Ag8In8AsTe7S7At [P1] was studied in HSEsol, where its density equals 5.80 g/cm³ and its energy above competing phases equals 44 meV/atom.
Within r2SCAN meta-GGA, the (101) surface of CuInSnS4 [Imma] is found to have a surface energy of 0.50 J/m2.
Co2V2O7 [P-1] was studied in r2SCAN meta-GGA, where its bulk modulus equals 116 GPa.
Ir9HgGa8 [P4/nmm] was studied in r2SCAN meta-GGA, where its formation energy equals -0.34 eV/atom.
Si3C4 [P42/mnm] was studied in HSE06 hybrid DFT, where its volume equals 10.3 Å³/atom.
InAlO3 [Pnma] (start: r²SCAN, carriers: electrons) was studied in G₀W₀@r2SCAN, with spin-orbit coupling where it matters, averaged at 300 K, over all directions, where its mean electron mass by G0W0 equals 0.30 mₑ.
Within revTPSS, Nb6BiTe [Pm-3] is found to have a volume of 18.4 Å³/atom.
Li3AgZn2In2Al2S10 [P1] was studied in r2SCAN+rVV10, where its bulk modulus equals 56 GPa.
Sr10(O2)(PO4)6 [P-3] was studied in HSE06 hybrid DFT, where its theoretical band gap equals 4.63 eV.
Within r2SCAN meta-GGA, the (21-31) surface plane of Ca3IrO6 [R-3] (remark: may be polar) is found to have a surface energy of 1.22 J/m2.
MgAl2S4 [P-3m1] was studied in HSE06 hybrid DFT, where its theoretical least direct gap equals 3.18 eV. In the lab, MgAl2S4 (Pnma) shows a band gap of 4.33 eV (single crystal, 13 K, optical absorption).
The (10-14) surface plane of TiTaN2 [R-3m] was studied in r2SCAN meta-GGA (remark: on (10−14), C next to Ta, H to N), where its energy of CH4's fragments side by side in r2SCAN equals 0.65 eV.